DFT results

| compound | space group | system | theory | remark | calculated least direct gap [eV] | experiment |
|---|---|---|---|---|---|---|
| lanthanum oxybromide (LaOBr) | #129 | based on the r2SCAN crystal structure | B3LYP | it relaxed far from the starting structure | 5.70 | optical gap 5.35 eV (powder, diffuse reflectance edge) |
| zinc-blende beryllium sulfide | #216 | - | BLYP | - | 5.66 | - |
| monoclinic nickel diphosphide | #15 | - | HSEsol | - | 1.37 | optical gap 0.73 eV (300 K, direct) |
| RbCu2VS4 | #40 | - | HSEsol | - | 2.26 | band gap 1.45 eV (optical measurement) |
| zinc tungstate (ZnWO4) | #13 | - | BLYP | - | 2.86 | - |
| scheelite-type calcium molybdate | - | - | HSE06+D3 | - | 5.04 | band gap 4.5 eV (tetragonal scheelite, single crystal, optical absorption) |
| Ba2GdInTe5 | Cmc21 | - | DFT-LDA | - | 0.61 | - |
| cubic yttria | #206 | based on the r2SCAN crystal structure | DD-RSH-CAM with spin-orbit coupling | - | 7.08 | band gap 5.6 eV (approximate) |
| Ba2HgS5 | #62 | based on the r²SCAN-rVV10 crystal structure | r2SCAN with spin-orbit coupling | - | 1.93 | - |
| olivine cadmium orthogermanate | - | based on the r2SCAN crystal structure | PBEsol-1/2 | - | 3.70 | - |
| tetragonal bismuth oxide bromide | #129 | - | B3LYP | it relaxed far from the starting structure | 4.03 | smallest direct gap 3.0 eV (293 K, optical absorption) |
| Ag2WO4 | Pnn2 | - | r2SCAN0 | - | 4.43 | optical gap 3.22 eV (at an unstated temperature, on a commercial sample) |